First-principles data

ordered CaI0.5Cl1.5 (#8) by r²SCAN+rVV10 → volume 31.5 Å³/atom
AgInSe2 (C2/m) by HSE06 → volume 22.7 Å³/atom; vs measured: AgInSe2 (I-42d): volume 27.27 Å³/atom (diffraction)